With GGA-PBEsol, we obtain for a neutral C-on-N antisite (site 2 of 2) in Hf4CN2 (Cmme) (28-atom cell) an average nearest-neighbor outward relaxation at the defect site of -0.001 Å and a maximum host-atom displacement of 0.014 Å. With GGA-PBE, we obtain for a neutral Sn antisite on the Ge site (Sn_Ge) (site 2 of 4) in SnGe4Te5 (Cm) (30-atom cell, from the pure elements) (remark: doubtful: it includes the strain energy of another functional's geometry) an E_form of -0.11 eV. Calculations on a mercuric sulfate(1 0 0) slab (Pmn21) (16.4 Å film) with GGA-PBEsol yield a valence band maximum below the vacuum level of 7.58 eV. Calculations on pseudobrookite-type magnesium dititanate with vdW-DF2 yield a calculated smallest direct gap of 2.819 eV. Experimentally, MgTi2O5 (Cmcm) has a band gap of 3.6 eV (298 K). Calculations on a neutral As antisite on the Ga site (As_Ga) (next to 2 As and 2 P) in In2Ga3P2As3 (Cm) (30-atom cell) with PBEsol0 (remark: doubtful: the step to a band edge, which was taken from another method's bands, may not hold here) yield a calculated maximum bandgap in the neighbourhood of the Fermi energy of 1.616 eV and a calculated highest occupied to lowest unoccupied eigenvalue gap of 1.616 eV. With SCAN, we obtain for a neutral Si interstitial (Si_i) in SnSi2Ge3 (I-4m2) (54-atom cell) a calculated highest occupied to lowest unoccupied eigenvalue gap of 0.000 eV. Calculations on the (11-20) surface of In4NAs3 (R3m) (8.1 Å film) with r²SCAN yield a valence band maximum below the vacuum level of 5.26 eV. With GGA-PBE, we obtain for a MgZn2O3(0 1 0) slab (Imm2) (4.9 Å film) a valence band maximum below the vacuum level of 5.83 eV. With r²SCAN, we obtain for a SrCo2As2(1 0 1) slab (I4/mmm) (7.4 Å film) an average DOS within approximately ±0.2 eV of the Fermi level of 0.431 states/eV per atom, a spin polarization near E_F of -35.35 % and a highest spin moment of any atom of 0.581 μ_B. Calculations on the (11-20) surface of Pb2SSe (R-3m) (8.5 Å film) with GGA-PBEsol yield a calculated band-gap energy of 1.12 eV. As measured, bulk PbS0.5Se0.5 (alloy, Fm-3m) has a band gap of 0.33 eV (300 K). With r2SCAN+D3(BJ)-ATM, we obtain for a HfTaNbC3(1 1 0) slab (I4mm) (9.0 Å film) (remark: doubtful) an E_vac − E_F of 3.35 eV. With GGA-PBEsol, we obtain for a zinc-blende copper(I) chloride(1 1 0) slab (F-43m) (9.4 Å film) a surface energy γ of 0.01 J/m2. Calculations on the neutral O interstitial (O_i) in palladium (27-atom cell, from the pure elements) with SevenNet-0 (machine-learned potential) yield an E_form of 0.89 eV. Calculations on a sheet of Sb4SeS5 (Cm) (2 layers) with PBE+D3 yield a cleaving energy of 0.35 J/m2. Calculations on an Al dopant on a Ge site (Al_Ge) (next to 1 Ge and 3 Si) in Ge3Si3C2 (P3m1) (1 in 12) with GGA-PBE yield an average DOS within approximately ±0.4 eV of the Fermi level of 0.166 states/eV per atom. With r2SCAN+rVV10, we obtain for the (001) surface of Pd4Se (P-421c) (8.5 Å film) (remark: doubtful: it includes the strain energy of another functional's geometry) a surface energy γ of 1.56 J/m2. Calculations on a neutral Pt interstitial (Pt_i) in PtNiSi2 (Pmc21) (32-atom cell, from the pure elements) with r2SCAN+rVV10 yield an E_form of 0.51 eV. With BLYP+D3, we obtain for MgZn2In2O6 (R3m) an enthalpy of formation of -2.00 eV atom⁻¹. With GGA-PBE, we obtain for Ti3VO8 (Cm) (remark: doubtful) a CBM effective mass of 5.04 m_e. With RPBE, we obtain for a PdCuSn2(0 1 0) slab (Pnnm) (7.0 Å film) (remark: doubtful: it includes the strain energy of another functional's geometry) a surface energy γ of 0.80 J/m2. Calculations on the (100) surface of TiVO4 (P-421m) (6.8 Å film) with r²SCAN (remark: doubtful: it includes the strain energy of another functional's geometry) yield a surface energy γ of 0.87 J/m2. Calculations on a sheet of In3Te4 (R-3m) (2 layers) with PBE+D3(BJ) yield a mean nearest-neighbor separation of 2.942 Å and a thickness between the outermost atoms of 23.82 Å. With GGA-PBE, we obtain for Co3Al4 (C2/m) an average DOS within approximately ±0.2 eV of the Fermi level of 0.891 states/eV per atom. With GGA-PBEsol, we obtain for Hg substituting for Al (site 4 of 5) in In3Al5P8 (Cm) (1 in 10) (remark: doubtful) a net spin magnetisation per cell of 0.332 μ_B and a highest spin moment of any atom of 0.077 μ_B.